Simulation summary

## portlandite Ca(OH)₂
PBE+D3 results
polycrystalline shear modulus G: 23.2 GPa
polycrystalline elastic modulus E: 58.2 GPa
polycrystalline Poisson's ratio ν: 0.254
elastic stiffness coefficient c11: 106 GPa
elastic stiffness coefficient c12: 33.4 GPa
elastic stiffness coefficient c13: 13.6 GPa
measured: shear modulus 20.9 GPa (single crystal, Brillouin scattering), Young's modulus 52.2 GPa (single crystal, Brillouin scattering), Poisson's ratio 0.225 (portlandite, polycrystal average from single-crystal elastic constants, Brillouin spectroscopy), C11 102 GPa (portlandite, single crystal, Brillouin spectroscopy), C12 32.1 GPa (single crystal, Brillouin scattering), C13 8.9 GPa (single crystal, Brillouin scattering)

## ZnCr2O4 [Fd-3m]
MS2 results
polycrystalline shear modulus G: 73.5 GPa
polycrystalline elastic modulus E: 196 GPa
polycrystalline Poisson's ratio ν: 0.337
elastic stiffness coefficient c11: 276 GPa
elastic stiffness coefficient c12: 163 GPa
elastic stiffness coefficient c13: 163 GPa

## CeS [Fm3̄m]
PBE+D3 results
polycrystalline shear modulus G: 55.1 GPa
polycrystalline elastic modulus E: 138 GPa
polycrystalline Poisson's ratio ν: 0.257
elastic stiffness coefficient c11: 265 GPa
elastic stiffness coefficient c12: 10.1 GPa
elastic stiffness coefficient c13: 10.1 GPa

## scheelite-type PbMoO₄
LDA results
polycrystalline shear modulus G: 27.8 GPa
polycrystalline elastic modulus E: 75.1 GPa
polycrystalline Poisson's ratio ν: 0.350
elastic stiffness coefficient c11: 126 GPa
elastic stiffness coefficient c12: 83.2 GPa
elastic stiffness coefficient c13: 59.8 GPa
measured: shear modulus 24.45 GPa (298 K, Hill average from single-crystal elastic constants, ultrasonic pulse), Young's modulus 66 GPa, Poisson's ratio 0.348 (298 K, Hill average from single-crystal elastic constants, ultrasonic pulse), C11 108 GPa (experiment of Gabrielyan 1975), C12 63.2 GPa (experiment of Gabrielyan 1975), C13 50.7 GPa (experiment of Gabrielyan 1975)

## AlB2-type TiB₂
vdW-DF2 results
polycrystalline shear modulus G: 229 GPa
polycrystalline elastic modulus E: 517 GPa
polycrystalline Poisson's ratio ν: 0.128
elastic stiffness coefficient c11: 598 GPa
elastic stiffness coefficient c12: 67.6 GPa
elastic stiffness coefficient c13: 95.4 GPa
measured: shear modulus 263 GPa, Young's modulus 551 GPa (298 K), Poisson's ratio 0.11 (298 K), C11 690 GPa (single crystal), C12 48 GPa (single crystal, dynamic resonance), C13 93 GPa (single crystal, dynamic resonance)

## titanite (CaTiSiO₅) [C2/c]
HSE06+D3 results
polycrystalline shear modulus G: 76.6 GPa
polycrystalline elastic modulus E: 195 GPa
polycrystalline Poisson's ratio ν: 0.273
elastic stiffness coefficient c11: 222 GPa
elastic stiffness coefficient c12: 83.8 GPa
elastic stiffness coefficient c13: 67.9 GPa

## γ-CuBr [F4̄3m]
BEEF-vdW results
polycrystalline shear modulus G: 10.2 GPa
polycrystalline elastic modulus E: 28.0 GPa
polycrystalline Poisson's ratio ν: 0.369
elastic stiffness coefficient c11: 42.8 GPa
elastic stiffness coefficient c12: 31.9 GPa
elastic stiffness coefficient c13: 31.9 GPa
measured: C11 43.5 GPa, C12 34.9 GPa

## GdVO₄ [I4₁/amd]
optB86b-vdW results
polycrystalline shear modulus G: 45.6 GPa
polycrystalline elastic modulus E: 122 GPa
polycrystalline Poisson's ratio ν: 0.342
elastic stiffness coefficient c11: 233 GPa
elastic stiffness coefficient c12: 45.9 GPa
elastic stiffness coefficient c13: 82.1 GPa

## sylvanite (AgAuTe₄)
revPBE+D3 results
polycrystalline shear modulus G: 25.5 GPa
polycrystalline elastic modulus E: 60.6 GPa
polycrystalline Poisson's ratio ν: 0.190
elastic stiffness coefficient c11: 64.1 GPa
elastic stiffness coefficient c12: 26.5 GPa
elastic stiffness coefficient c13: 18.7 GPa

## rock-salt BaO
HSE06 results
polycrystalline shear modulus G: 37.6 GPa
polycrystalline elastic modulus E: 96.7 GPa
polycrystalline Poisson's ratio ν: 0.286
elastic stiffness coefficient c11: 126 GPa
elastic stiffness coefficient c12: 50.2 GPa
elastic stiffness coefficient c13: 50.2 GPa
measured: shear modulus 35.37 GPa (rock salt, 298 K, adiabatic, Hill average of single-crystal constants, ultrasonic pulse), Poisson's ratio 0.256 (rock salt, single crystal, 298 K, Hill average from single-crystal constants, ultrasonic pulse), C11 126.1 GPa (experimental value quoted from Madelung's handbook), C12 50 GPa (experimental value quoted from Madelung's handbook)

## Ca3Cr2Si3O12 [Ia-3d]
rVV10 results
polycrystalline shear modulus G: 86.9 GPa
polycrystalline elastic modulus E: 219 GPa
polycrystalline Poisson's ratio ν: 0.258
elastic stiffness coefficient c11: 286 GPa
elastic stiffness coefficient c12: 82.7 GPa
elastic stiffness coefficient c13: 82.7 GPa
measured: shear modulus 92 GPa (uvarovite garnet), C11 304 GPa (uvarovite, garnet, single crystal, 298 K), C12 91 GPa (uvarovite, garnet, single crystal, 298 K)

## AlSb [F4̄3m]
OFR2 results
polycrystalline shear modulus G: 30.9 GPa
polycrystalline elastic modulus E: 78.4 GPa
polycrystalline Poisson's ratio ν: 0.269
elastic stiffness coefficient c11: 85.2 GPa
elastic stiffness coefficient c12: 42.2 GPa
elastic stiffness coefficient c13: 42.2 GPa
measured: shear modulus 31.9 GPa, Young's modulus 79.4 GPa (zincblende, isotropic polycrystal average), Poisson's ratio 0.268 (isotropic average of measured elastic constants), C11 89.4 GPa (cubic ZnS structure), C12 43 GPa

## monoclinic Cu₆Sn₅
optB86b-vdW results
polycrystalline shear modulus G: 38.2 GPa
polycrystalline elastic modulus E: 99.9 GPa
polycrystalline Poisson's ratio ν: 0.307
elastic stiffness coefficient c11: 145 GPa
elastic stiffness coefficient c12: 59.8 GPa
elastic stiffness coefficient c13: 57.2 GPa
measured: shear modulus 32.68 GPa (293 K, from Young's modulus and Poisson's ratio measured in compression), Young's modulus 112.3 GPa (nanoindentation), Poisson's ratio 0.31 (ultrasonic pulse-echo)

## rock-salt BaSe [Fm-3m]
BEEF-vdW results
polycrystalline shear modulus G: 20.9 GPa
polycrystalline elastic modulus E: 52.0 GPa
polycrystalline Poisson's ratio ν: 0.246
elastic stiffness coefficient c11: 77.2 GPa
elastic stiffness coefficient c12: 12.6 GPa
elastic stiffness coefficient c13: 12.6 GPa

## Cs2W3O9(TeO3) [P63]
r²SCAN results
polycrystalline shear modulus G: 30.2 GPa
polycrystalline elastic modulus E: 77.0 GPa
polycrystalline Poisson's ratio ν: 0.277
elastic stiffness coefficient c11: 162 GPa
elastic stiffness coefficient c12: 65.1 GPa
elastic stiffness coefficient c13: 29.4 GPa

## CuH [P6₃mc]
vdW-DF3-opt2 results
polycrystalline shear modulus G: 32.9 GPa
polycrystalline elastic modulus E: 89.9 GPa
polycrystalline Poisson's ratio ν: 0.366
elastic stiffness coefficient c11: 157 GPa
elastic stiffness coefficient c12: 91.9 GPa
elastic stiffness coefficient c13: 89.4 GPa

## cubic BaTiO₃ [Pm3̄m]
B3LYP results
polycrystalline shear modulus G: 113 GPa
polycrystalline elastic modulus E: 278 GPa
polycrystalline Poisson's ratio ν: 0.233
elastic stiffness coefficient c11: 293 GPa
elastic stiffness coefficient c12: 114 GPa
elastic stiffness coefficient c13: 114 GPa
measured: Young's modulus 120 GPa (cubic, ceramic, above Tc), C11 214 GPa (cubic), C12 140 GPa (cubic); BaTiO3 (tetragonal, P4mm): shear modulus 67 GPa (polycrystal, 293 K), Poisson's ratio 0.332 (293 K, polycrystal average from single-crystal data)

## CaCu5-type LaNi5 [P6/mmm]
r²SCAN results
polycrystalline shear modulus G: 62.2 GPa
polycrystalline elastic modulus E: 164 GPa
polycrystalline Poisson's ratio ν: 0.314
elastic stiffness coefficient c11: 215 GPa
elastic stiffness coefficient c12: 114 GPa
elastic stiffness coefficient c13: 96.4 GPa
measured: shear modulus 55.5 GPa (single crystal), Young's modulus 162.8 GPa (0 K, resonant ultrasound), Poisson's ratio 0.31 (ultrasound), C11 190 GPa (hexagonal), C12 96.9 GPa (hexagonal), C13 84.8 GPa (hexagonal)

## rock-salt NaBr
PBE+D3 results
polycrystalline shear modulus G: 13.6 GPa
polycrystalline elastic modulus E: 34.1 GPa
polycrystalline Poisson's ratio ν: 0.258
elastic stiffness coefficient c11: 51.8 GPa
elastic stiffness coefficient c12: 9.3 GPa
elastic stiffness coefficient c13: 9.3 GPa
measured: shear modulus 11.91 GPa (rock salt, 298 K, Hill average of single-crystal elastic constants, ultrasonic pulse), Young's modulus 28 GPa (cubic, 293 K, polycrystal average from single-crystal data), Poisson's ratio 0.26 (cubic, polycrystal, 293 K), C11 38.7 GPa (rock-salt, single crystal, 293 K), C12 9.9 GPa

## rock-salt RbCl
HSE06 results
polycrystalline shear modulus G: 8.05 GPa
polycrystalline elastic modulus E: 20.5 GPa
polycrystalline Poisson's ratio ν: 0.274
elastic stiffness coefficient c11: 34.2 GPa
elastic stiffness coefficient c12: 5.6 GPa
elastic stiffness coefficient c13: 5.6 GPa
measured: shear modulus 7.8 GPa, Young's modulus 21 GPa (cubic, polycrystal, 293 K), Poisson's ratio 0.268 (298.15 K), C11 37.49 GPa (single crystal, 259 K), C12 6.1 GPa (rock salt, single crystal)

## bcc Mo
revTPSS results
polycrystalline shear modulus G: 132 GPa
polycrystalline elastic modulus E: 342 GPa
polycrystalline Poisson's ratio ν: 0.298
elastic stiffness coefficient c11: 499 GPa
elastic stiffness coefficient c12: 173 GPa
elastic stiffness coefficient c13: 173 GPa
measured: shear modulus 125.1 GPa (ultrasonic interferometry), Young's modulus 330 GPa (bcc), Poisson's ratio 0.31 (polycrystal, arc-cast), C11 460 GPa (bcc, single crystal, 298 K), C12 176 GPa (bcc)

## B1 MgS
r2SCAN+D3 results
polycrystalline shear modulus G: 60.7 GPa
polycrystalline elastic modulus E: 146 GPa
polycrystalline Poisson's ratio ν: 0.206
elastic stiffness coefficient c11: 162 GPa
elastic stiffness coefficient c12: 43.2 GPa
elastic stiffness coefficient c13: 43.2 GPa

## magnesite (MgCO₃) [R3̄c]
HSEsol results
polycrystalline shear modulus G: 72.0 GPa
polycrystalline elastic modulus E: 180 GPa
polycrystalline Poisson's ratio ν: 0.249
elastic stiffness coefficient c11: 273 GPa
elastic stiffness coefficient c12: 79.7 GPa
elastic stiffness coefficient c13: 62.7 GPa
measured: shear modulus 68 GPa (Voigt-Reuss-Hill average of ultrasonic constants), Young's modulus 169.7 GPa (magnesite), Poisson's ratio 0.247 (magnesite), C11 259 GPa (ultrasonic), C12 75.6 GPa (magnesite, 298 K), C13 58.8 GPa (ultrasonic)

## rock-salt SrTe
r2SCANh results
polycrystalline shear modulus G: 22.7 GPa
polycrystalline elastic modulus E: 55.9 GPa
polycrystalline Poisson's ratio ν: 0.234
elastic stiffness coefficient c11: 82.5 GPa
elastic stiffness coefficient c12: 11.3 GPa
elastic stiffness coefficient c13: 11.3 GPa

## NaCl-type RbBr
r2SCAN0 results
polycrystalline shear modulus G: 7.20 GPa
polycrystalline elastic modulus E: 18.5 GPa
polycrystalline Poisson's ratio ν: 0.284
elastic stiffness coefficient c11: 34.8 GPa
elastic stiffness coefficient c12: 4.0 GPa
elastic stiffness coefficient c13: 4.0 GPa
measured: shear modulus 6.5 GPa (polycrystal, 298 K), Young's modulus 16.71 GPa (NaCl structure, polycrystal, 298 K, Voigt-Reuss-Hill average of single-crystal constants, from single-crystal elastic constants), Poisson's ratio 0.267 (298.15 K), C11 31.52 GPa (cubic, single crystal, 300 K), C12 4.93 GPa (fcc, single crystal, 300 K, adiabatic, ultrasonic)

## γ-Sn₃N₄
B3LYP results
polycrystalline shear modulus G: 107 GPa
polycrystalline elastic modulus E: 266 GPa
polycrystalline Poisson's ratio ν: 0.245
elastic stiffness coefficient c11: 269 GPa
elastic stiffness coefficient c12: 126 GPa
elastic stiffness coefficient c13: 126 GPa
measured: shear modulus 64 GPa (γ, spinel, nanoindentation)

## SmScO₃ [Pnma]
revPBE results
polycrystalline shear modulus G: 78.1 GPa
polycrystalline elastic modulus E: 200 GPa
polycrystalline Poisson's ratio ν: 0.280
elastic stiffness coefficient c11: 280 GPa
elastic stiffness coefficient c12: 104 GPa
elastic stiffness coefficient c13: 109 GPa

## α-Ti₃AlC₂
r2SCAN0 results
polycrystalline shear modulus G: 156 GPa
polycrystalline elastic modulus E: 365 GPa
polycrystalline Poisson's ratio ν: 0.172
elastic stiffness coefficient c11: 427 GPa
elastic stiffness coefficient c12: 83.8 GPa
elastic stiffness coefficient c13: 75.0 GPa
measured: shear modulus 124 GPa (295 K, pulse-echo ultrasound), Young's modulus 297 GPa, Poisson's ratio 0.2 (295 K, pulse-echo ultrasound)

## BaZnF4 [Cmc21]
vdW-DF-cx results
polycrystalline shear modulus G: 25.1 GPa
polycrystalline elastic modulus E: 65.8 GPa
polycrystalline Poisson's ratio ν: 0.310
elastic stiffness coefficient c11: 132 GPa
elastic stiffness coefficient c12: 43.4 GPa
elastic stiffness coefficient c13: 62.6 GPa

## rutile GeO₂
revTPSS results
polycrystalline shear modulus G: 134 GPa
polycrystalline elastic modulus E: 338 GPa
polycrystalline Poisson's ratio ν: 0.260
elastic stiffness coefficient c11: 297 GPa
elastic stiffness coefficient c12: 179 GPa
elastic stiffness coefficient c13: 171 GPa
measured: shear modulus 150 GPa (tetragonal), Young's modulus 378 GPa (tetragonal, isotropic average), Poisson's ratio 0.256 (rutile, 293 K, Hill average of single-crystal elastic constants, ultrasonic pulse), C11 337.2 GPa (rutile structure, 298 K), C12 188.2 GPa (single crystal, ultrasonics), C13 187.4 GPa (single crystal, ultrasonics)

## zinc-blende GaAs [F-43m]
r²SCAN results
polycrystalline shear modulus G: 47.7 GPa
polycrystalline elastic modulus E: 117 GPa
polycrystalline Poisson's ratio ν: 0.230
elastic stiffness coefficient c11: 117 GPa
elastic stiffness coefficient c12: 50.0 GPa
elastic stiffness coefficient c13: 50.0 GPa
measured: shear modulus 47 GPa (polycrystal, 298 K), Young's modulus 116 GPa, Poisson's ratio 0.29 (sphalerite), C11 119 GPa (cubic, 298 K), C12 56.6 GPa (298 K)

## GdB₆ [Pm3̄m]
GGA-PBE results
polycrystalline shear modulus G: 96.7 GPa
polycrystalline elastic modulus E: 244 GPa
polycrystalline Poisson's ratio ν: 0.259
elastic stiffness coefficient c11: 462 GPa
elastic stiffness coefficient c12: 21.6 GPa
elastic stiffness coefficient c13: 21.6 GPa
measured: Young's modulus 209 GPa (polycrystal, 96.7% dense), C11 467 GPa (single crystal, 200 K, ultrasonic), C12 51 GPa (single crystal, 200 K, ultrasonic)